DFT results

formula & space group & lab value & method & remark & theoretical band-gap energy [eV] \\
\hline
Nb2Al & #136 & band gap = 0 eV (a metal, no gap) & r²SCAN+rVV10 & - & 0.00 \\
spinel Y2CdS4 & #227 & - & HSE06 hybrid DFT & - & 2.10 \\
Ag2HgGeO4 & Fmm2 & - & HSE06 hybrid DFT & - & 0.87 \\
CdZn2S3 & #9 & - & HSE06 hybrid DFT & - & 2.82 \\
Mg3NF3 & Pm-3m & - & HSE06 hybrid DFT & - & 5.33 \\
GdCuO3 & #62 & - & HSE06 hybrid DFT & - & 1.60 \\
V16NSe15 & #8 & - & HSE06 hybrid DFT & - & 1.33 \\
cubic boron arsenide & #216 & band gap = 1.83 eV (zincblende, single crystal, UV-Vis transmission) & HSEsol & - & 1.75 \\
HgGa4As4Se & #160 & - & HSE06+D3 & - & 1.14 \\
CuCd2GaTe4 & #121 & - & r²SCAN+rVV10 & - & 0.78 \\
BaZrTeO6 & P312 & - & r2SCAN meta-GGA & - & 3.27 \\
ordered Ga0.2Al0.8Sb & #160 & Ga0.2Al0.8Sb (alloy, F-43m): band gap = 1.49 eV (300 K, cast ingot, p-type 8.6e17 to 2.8e18 cm-3, optical) & HSE06 hybrid DFT & - & 1.33 \\
ZnBeSi2N4 & #82 & - & evGW0 & - & 5.65 \\
K2AgP & #63 & - & an optimally tuned hybrid with spin-orbit coupling & - & 2.15 \\
double perovskite Sr2AlTaO6 & Fm-3m & - & HSE06 hybrid DFT & - & 5.22 \\
BaCa3Ti4O12 & #123 & - & HSE06 hybrid DFT & - & 3.29 \\
K2SiP2 & Ibam & - & HSE06 hybrid DFT & - & 1.97 \\
Hf3ZrN & #10 & - & r²SCAN+rVV10 & - & 0.00 \\
RuW7S16 & #38 & - & HSE06+D3 & - & 1.06 \\
CdZn2Te3 & Cc & - & HSE06 hybrid DFT & - & 1.89 \\
wolframite-type ScTaO4 & P2/c & - & DD-r²SCANH with spin-orbit coupling & - & 6.61 \\
tin diselenide & #14 & SnSe2 (phase not stated): band gap = 1.0 eV (indirect, bulk) & r²SCAN+rVV10 & - & 1.79 \\
SnNbO4 & #15 & - & r2SCAN meta-GGA & - & 1.74 \\
NiSc7Br12 & #148 & - & HSE06 hybrid DFT & - & 0.94 \\
TiNbCu2 & #129 & - & r2SCAN meta-GGA & - & 0.00 \\
CsBiMgSe3 & #63 & - & HSE06 hybrid DFT & - & 1.57 \\
Cs3Zr2I9 & #194 & - & HSE06 hybrid DFT & - & 1.16 \\
SrSc4Si5O17 & #11 & - & r2SCAN meta-GGA & - & 5.04 \\
Ba24Pt3ZrTi20O72 & #156 & - & HSE06 hybrid DFT & - & 3.51 \\
Bi4As2Se3 & #164 & - & HSE06 hybrid DFT & - & 0.79 \\
orthorhombic SmInO3 & - & band gap = 4.12 eV (orthorhombic perovskite, ceramic, diffuse reflectance spectroscopy) & HSE06 hybrid DFT & 4f levels left out & 4.30 \\
Cd2ZnTe3 & #44 & - & DD-RSH-CAM with spin-orbit coupling & - & 1.80 \\